When TaMoN2 (P-3m1) is calculated with PET-OMat-S (machine-learned potential), the volume per atom is 10.5 Å3/atom.
When the (100) facet of Cu2GaBS4 (I-4) (12.7 Å thin film) is calculated with DFT-PBE (remark: doubtful: it includes the strain energy of another functional's geometry), the surface energy per unit area is 0.96 J m-2.
We ran DFT (LDA) on a S-on-P substitution (site 1 of 4) in ordered AlP0.8As0.2 (R3m) (1-in-12 replacement) (remark: doubtful) and found that its total spin magnetic moment of the cell is 0.000 μB and its maximum local spin moment is 0.000 μB.
When a film, in (110) orientation, of SnPtTe4 (thickness ≈ 11 Å, indexed as {100} in the underlying cubic cell, Ti substituted for the outermost Pt) is calculated with DFT-PBEsol, the average nearest-neighbor distance ⟨dNN⟩ is 2.708 Å, the vertical distance between the top and bottom atoms is 8.925 Å and the substituent–host nearest-neighbor distance in the film is 2.605 Å.
We ran DFT-r2SCAN on Ti2IrNiSi2 (P21/m) and found that its heat of formation is -0.95 eV/atom.
We ran DFT (LDA) on chalcopyrite AgGaSe2 (I-42d) (remark: doubtful: the gap is so narrow that the bands may be crossed or inverted) and found that its theoretical bandgap energy is 0.12 eV. In the lab, it shows a band gap of 1.8 eV (powder, optical band gap).
When TiNbSi4 (F222) is calculated with DFT-PBE, the heat of formation is -0.54 eV/atom.
We ran DFT-PBE on the (010) facet of ordered TiSi0.5Ge0.5 (C2/m) (3.6 Å thin film) (remark: doubtful: it includes the strain energy of another functional's geometry) and found that its surface energy per unit area is 1.44 J m-2.
We ran DFT-PBEsol on Nb2OSi (C2) and found that its volume per atom is 13.6 Å3/atom.
We ran DFT-PBE on Mo (Im-3m) and found that its volume per atom is 15.8 Å3/atom. In the lab, it shows a volume of 15.58 Å³/atom (diffraction).
When a neutral Te vacancy (site 1 of 5) in Ge6SeTe5 (Cm) (vs. pure elements, 36 atoms/cell) is calculated with DFT-r2SCAN, the defect formation energy is 2.48 eV.
We ran DFT-PBE on a Sn-on-In substitution (next to 1 As and 3 P) in In2AlPAs2 (P3m1) (1-in-8 replacement) (remark: doubtful) and found that its total spin magnetic moment of the cell is 0.271 μB and its maximum local spin moment is 0.039 μB.
When the (101) surface of Bi2O2Te (I4/mmm) (7.7 Å film) is calculated with DFT-PBE, the EA is 3.25 eV.
When a neutral Si-on-Co antisite in B20 CoSi (P213) (32-atom cell) is calculated with DFT-PBE, the average displacement of first-nearest-neighbor atoms away from the defect site is 0.022 Å and the maximum change in position of a host atom is 0.147 Å.
We ran rVV10 on a sheet of MnZnCl4 (C2/m) (2 layers) and found that its hole effective mass (harmonic mean over directions) is 1.443 mₑ and its maximum local spin moment is 4.352 μB.
We ran PBE+D3(BJ) on a two-dimensional crystal of Mo3S4Te2 (Cm) (1-layer) and found that its average nearest-neighbor distance ⟨dNN⟩ is 2.470 Å, its vertical distance between the top and bottom atoms is 3.551 Å, its a is 3.269 Å and its unit cell dimension b is 16.86 Å.
We ran PET-OMAD-S (machine-learned potential) on MnP-type PtGe (Pnma) and found that its heat of formation is -0.51 eV/atom. Measurements on it find a formation enthalpy of -90.79 kJ/mol (direct synthesis calorimetry).
We ran DFT-r2SCAN on the (010) facet of TiPdSi2 (P21/m) (5.3 Å thin film) and found that its surface energy per unit area is 1.45 J m-2.
We ran rSCAN on Mg4P2Se (P4/mmm) and found that its D(E) averaged from about 0.4 eV below to about 0.4 eV above EF is 0.362 states/eV per atom.
When the (110) facet of Rb3BrI2 (P4/mmm) (12.1 Å thin film) is calculated with DFT-PBEsol, the surface energy per unit area is 0.14 J m-2.
We ran DFT-PBEsol on a neutral Se-on-Ag antisite in Na4Ag4SeSTe2 (I4mm) (24-atom cell) and found that its theoretical occupied-unoccupied gap is 0.000 eV.
When WCrGe2Si2 (Amm2) is calculated with DFT-PBE, the volume per atom is 13.9 Å3/atom.
When the (001) surface of WGe (P213) (7.5 Å film) is calculated with PET-OMat-S (machine-learned potential), the surface energy per unit area is 1.66 J m-2.
When a film, in (10-11) orientation, of NaNbO3 (about 9 Å thick, with selenium in place of the outermost oxygen) is calculated with DFT-PBEsol, the EA is 3.80 eV.
When Cd5SSe2Te2 (Cm) is calculated with DFT-PBE, the heat of formation is -0.54 eV/atom.
We ran MACE-MPA-0 (machine-learned potential) on a neutral Ga-on-In antisite defect in InGaAlAs3 (Imm2) (vs. pure elements, 30 atoms/cell) and found that its defect formation energy is -0.24 eV.
We ran DFT-PBEsol on Zr3CN (R-3) and found that its D(E) averaged from about 0.4 eV below to about 0.4 eV above EF is 0.596 states/eV per atom.
We ran DFT-PBE on a Nb-on-Ti substitution (next to 4 Ge and 6 Si) in TiSiGe (F222) (12.5% Nb doping) and found that its D(E) averaged from about 0.4 eV below to about 0.4 eV above EF is 0.338 states/eV per atom.
We ran DFT-PBEsol on the (100) facet of SnSi2CGe2 (Imm2) (3.8 Å thin film) and found that its IP is 4.89 eV.
We ran rev-vdW-DF2 on Ge4S2SeTe (Pm) and found that its heat of formation is -0.26 eV/atom.
When ordered Zr0.75Ti0.25Si (Pm) is calculated with DFT-r2SCAN, the D(E) averaged from about 0.4 eV below to about 0.4 eV above EF is 0.319 states/eV per atom.
We ran DFT-PBE on a Bi-on-Te substitution (next to 2 Pt and 1 Zr) in a sheet of ZrPtSe2Te2 (12.5% Bi doping) (remark: doubtful) and found that its vacuum work function is 4.96 eV.